First-principles data

Compound & Symmetry & System & Theory & Result & lab value \\
\hline
LaZnPO & P4/nmm & - & HSE06 & formation energy -2.01 eV per atom & - \\
Pb2HfTiO6 & P2_1/c & - & HSE06 & calculated least direct gap 3.48 eV; calculated band gap with spin-orbit coupling 3.45 eV & - \\
Ga7BN8 & Cm & - & r²SCAN & shear modulus 123 GPa; Young's modulus 309 GPa & - \\
ZnAl3ZrN5 & P6_3mc & - & r²SCAN & bulk modulus 202 GPa & - \\
Ta2NiRu3Zn2 & Pn-3m & - & r²SCAN, with independent particles & film's extinction coefficient k at 365 nm 3.42; film's refractive index n at 365 nm 4.01 & - \\
ordered SnSb0.5As0.5 & R-3m & spin-orbit: if heavy & Ziman's formula (on r²SCAN's electron-phonon coupling, with PBEsol's spin-orbit correction) & rise of the phonon-limited resistivity with temperature at 300 K in r2SCAN, with any correction for spin-orbit coupling 0.346 % per K & - \\
Al4GeO8 & P-4m2 & - & r²SCAN & formation energy -2.94 eV per atom & - \\
B3O2F5 & P2_1 & - & r²SCAN, of the electrons alone, at long wavelengths & birefringence 0.056; refractive index 1.374 & - \\
GaSiCN & P3m1 & - & r²SCAN & density 4.77 g/cm³; energy above competing phases 96 meV/atom; cohesive energy 5.47 eV/atom & - \\
MoTe2 & R3m & gap: HSE06, wavelength: 2000, thickness: 500 & r²SCAN with independent particles and HSE06's gap & spread of the onset of absorption between polarisations 0.03 eV; absorption coefficient at 2000 nm 0.00 per μm; limiting solar efficiency of a film 500 nm thick 13.3 %; electronic permittivity by independent particles 16.52 & MoTe2 (2H, P63/mmc): electronic permittivity = 8.4 (along c, from reflectance at 1.6 um, at liquid-nitrogen temperature) \\
Th4CN3 & Pm-3m & - & r²SCAN & width of the hyperbolic range of photon energy 0.00 eV; chroma C* 23; lightness L* 59; redness a* 12; yellowness b* 19; least plasma energy over polarisations 5.38 eV & - \\
HfSnO4 & Cmmm & temperature: 300 & HSE06 & lattice thermal conductivity in its best direction at 300 K by the Boltzmann equation in HSE06 47.67 W/(m K); mean lattice thermal conductivity with one isotope of each element at 300 K by the Boltzmann equation in HSE06 34.29 W/(m K); share of the heat-carrying phonons' scattering that is by four-phonon collisions at 300 K by the Boltzmann equation in HSE06 3.5 %; free path beyond which half of the heat is carried at 300 K by the Boltzmann equation in HSE06 77.3 nm; lattice thermal conductivity along a at 300 K by the Boltzmann equation in HSE06 25.35 W/(m K); lattice thermal conductivity along b at 300 K by the Boltzmann equation in HSE06 27.96 W/(m K) & - \\
SnBi8Se & Imm2 & - & r²SCAN+rVV10 & width of the hyperbolic range of photon energy 0.07 eV; chroma C* 1; lightness L* 91; redness a* -1; yellowness b* 0.0; least plasma energy over polarisations 0.90 eV & - \\
ZnTeO3 & Pnma & - & r²SCANh & electronic permittivity 4.64; lowest optical vibration at Γ -24 cm⁻¹; highest vibration at Γ, with the longitudinal shift 762 cm⁻¹ & - \\
gamma-CoV2O6 & - & - & r²SCAN+U & calculated least direct gap 2.07 eV & - \\
PrNdW2N6 & R3 & (11-20) surface & r²SCAN & surface energy 1.47 J/m² & - \\
HfVO4 & C2/m & - & r²SCAN+U & bulk modulus 152 GPa & - \\
TlMg2SbO6 & R3 & wavelength: 266, thickness: 1000, diameter: 30, bias: 2, gap: HSE06, bands: semilocal & HSE06, with r²SCAN's spin-orbit correction & calculated band gap in the photodiode 3.15 eV & - \\
HgTaO3 & P-4n2 & - & r²SCAN & bulk modulus 132 GPa & - \\
LiSn2N3 & Cmc2_1 & - & G₀W₀@r²SCAN (with r²SCAN's spin-orbit coupling added) & calculated least direct gap by G0W0 with spin-orbit coupling 2.10 eV; calculated excess of the least direct gap over the band gap by G0W0 with spin-orbit coupling 0.00 eV & - \\
ZnIn5N6 & P31m & - & r²SCAN+rVV10 & volume 14.8 Å³ per atom & - \\
AgCuO2 & P63/mmc & - & r²SCAN+U & bulk modulus 149 GPa & AgCuO2 (C2/m): bulk modulus = 118.2 GPa (high-pressure X-ray powder diffraction to 36 GPa) \\
MgRhIn & P-62m & (11-21) surface & r²SCAN & surface energy 0.99 J/m² & - \\
SnSb2Te & R3m & - & r²SCAN+rVV10 & density 6.41 g/cm³; energy above competing phases 18 meV/atom; cohesive energy 3.01 eV/atom; states at Fermi level 0.04 per eV per atom & - \\